Simulation summary

RuWO5 [Amm2]
functional: DFT-HSE06
formation energy per atom: -1.49 eV atom⁻¹

bismuthinite (bismuth sulfide) [Pnma], -1.6% uniaxial strain along [001]
functional: r²SCAN+D3(BJ)-ATM
computed minimum direct energy gap: 1.647 eV
experimental value: Bi2S3 (Pnma): smallest direct gap = 1.7 eV (electrodeposited film)

LiSr2CuO4 [P4/mmm]
functional: DFT-HSE06
B_0: 101 GPa

Ni3In2Se2 [R-3m]
functional: DFT-HSE06
lowest q = 0 optical phonon frequency ν_opt (minus sign if imaginary): 70.11 1/cm

GeSn5C2 [P3m1]
functional: DFT-HSE06
computed bandgap energy: 0.00 eV

ilmenite-type magnesium metagermanate [R-3], -1% uniaxial strain along [0001]
functional: DFT-r2SCAN
average Poisson strain: 0.169 %

BaMoS4 [I41/a]
functional: PET-OMAD-S (machine-learned potential)
V/N: 27.1 Å³/atom

Al4N3P [Cm]
functional: DFT-r2SCAN
computed bandgap energy: 0.78 eV

RuPtO4 [Cmmm], at 6 GPa
functional: optPBE-vdW
V/N: 10.8 Å³/atom

TiNbWN3 [P-6]
functional: DFT-PBEsol
B_0: 349 GPa

Rb2SCl6 [Fm-3m], +1% uniaxial strain along [111]
functional: DFT-r2SCAN
strain energy per atom: 0.214 meV/atom
stress along the uniaxial loading direction (positive for tension): 0.249 GPa

MgSiO3 post-perovskite [Cmcm], +1% uniaxial strain along [010]
functional: DFT-r2SCAN
remark: without LO-TO splitting
highest phonon wavenumber at q = 0 (without LO–TO splitting): 830 1/cm
experimental value: unstrained MgSiO3 (R-3): highest zone-centre phonon = 802 cm⁻¹ (powder, 293 K, Raman spectroscopy)

TiNbC [I41md]
functional: DFT-HSE06
V/N: 13.4 Å³/atom

MgZnHg2SeTe3 [Pmm2]
functional: DFT-r2SCAN
formation energy per atom: -0.51 eV atom⁻¹

K2AuCuSe2 [C2/m]
functional: r²SCAN+D4
remark: doubtful: it includes the strain energy of another functional's geometry
formation energy per atom: -0.79 eV atom⁻¹

Ag2HgGeS2Se2 [Fmm2]
functional: DFT-HSE06
formation energy per atom: -0.29 eV atom⁻¹

SrPdCl4 [I4/mcm]
functional: LDA+U
computed bandgap energy: 0.79 eV

Mg2Mn5Se2Te5 [R3m]
functional: DFT-PBEsol
remark: not the ground state
formation energy per atom: -0.22 eV atom⁻¹

Na2TlPSe4 [I-42m], at 2 GPa
functional: PET-OMat-S (machine-learned potential)
V/N: 27.1 Å³/atom

In2GaN3 [Cmc21]
functional: DFT-r2SCAN
lowest q = 0 optical phonon frequency ν_opt (minus sign if imaginary): 69.76 1/cm
mean κ_lat (T = 300 K): 53.92 W/(m K)
κ_l,avg (300 K, no isotope scattering): 55.45 W/(m K)

Ru3Si2 [P-3m1]
functional: SCAN
electronic DOS in a window of about ±0.2 eV centered on the Fermi energy: 0.971 states/eV per atom

Na3TeF [Pm-3m], -0.8% biaxial strain in the (001) plane
functional: DFT-PBEsol
V/N: 20.1 Å³/atom

KAgTe [P-6m2]
functional: DFT-r2SCAN
electron band mass: 0.10 m₀

MgCd4Se5 [I-4m2]
functional: DFT-PBEsol
electron band mass: 0.08 m₀

NbTa2Mo [Fm-3m], on the lattice of NbW2Mo
functional: DFT-r2SCAN
average nearest-neighbor distance: 2.764 angstrom
average distance from the Ta site to its 8 nearest neighbors: 2.764 angstrom

YAl [Pm-3m]
functional: LAK
electronic DOS in a window of about ±0.4 eV centered on the Fermi energy: 0.347 states/eV per atom

LiLuSTe [P3m1]
functional: DFT-PBEsol
elastic stiffness c13: 25.69 GPa
elastic stiffness c33: 62.30 GPa
elastic stiffness c44: 5.70 GPa
Poisson's ratio (Voigt–Reuss–Hill average): 0.350
v_L (polycrystal): 3.304 km s⁻¹
transverse elastic wave velocity in the polycrystal: 1.586 km s⁻¹

LaCo2PbSi [I4mm]
functional: DFT-r2SCAN
electronic DOS in a window of about ±0.2 eV centered on the Fermi energy: 0.605 states/eV per atom

Fe7Pd [Im-3m]
functional: r²SCAN+SOC
magnetic moment: 2.47 μ_B/atom

Y2In2AlN5 [R-3m], +4.5% shear strain between [0001] and [11-20]
functional: HISS
computed bandgap energy: 2.97 eV

CuSiBiS [R3m]
functional: PET-OMAD-S (machine-learned potential)
lowest q = 0 optical phonon frequency ν_opt (minus sign if imaginary): 42.47 1/cm
mean κ_lat (T = 300 K): 4.909 W/(m K)
lattice contribution to the thermal conductivity normal to the c axis at 300 K: 6.131 W/(m K)
phonon thermal conductivity along the c-axis at 300 K: 2.467 W/(m K)
κ_l,avg (300 K, no isotope scattering): 4.940 W/(m K)

LaNi2Mg [R-3m]
functional: DFT-HSE06
remark: without LO-TO splitting
highest phonon wavenumber at q = 0 (without LO–TO splitting): 308 1/cm